Simulation summary

crystal & symmetry & system & functional & result & expt. \\
\hline
monoclinic Ag$_7$Pb$_3$ & C2/m & - & HSE06 & volume 21.1 Å³/atom & - \\
CoAgNi6 & P2/m & - & GGA-PBEsol & volume 11.2 Å³/atom & - \\
monoclinic As$_2$Se$_3$ & C2/m & - & r2SCAN+D3(BJ) & volume 24.0 Å³/atom & volume = 23.13 Å³/atom (diffraction) \\
Se & C2221 & +1% uniaxial strain along [100] & GW (G0W0@PBE) & theoretical smallest direct gap 1.973 eV & unstrained Se (P3221): smallest direct gap = 1.95 eV (at an unstated temperature) \\
triclinic C$_{12}$H$_7$NO$_3$ & P$\bar{1}$ & - & HISS & theoretical smallest direct gap 3.329 eV & - \\
tetragonal Ti$_2$FeIr$_2$PdAl$_2$ & P$\bar{4}$m2 & - & GGA-PBEsol & bulk modulus 217 GPa & - \\
Fe2P2O7 & P21/c & - & HISS & theoretical band gap 5.45 eV & - \\
orthorhombic Ta$_5$Ru & Cmmm & - & revTPSS & density of states within about 0.2 eV of the Fermi level 0.767 states/eV per atom & - \\
tetragonal RuPt$_6$Ni & P4/mmm & - & r²SCAN & formation energy -0.03 eV/atom & - \\
hexagonal ZrPdGe & P$\bar{6}$m2 & - & PET-OMAD-S (machine-learned potential) & bulk modulus 145 GPa & - \\
monoclinic Cu$_2$CdIn$_2$Se$_5$ & Cm & - & r2SCAN0 & theoretical smallest direct gap 1.421 eV & - \\
AlSiTe3 & C2/m & - & rev-vdW-DF2 & volume 29.2 Å³/atom & - \\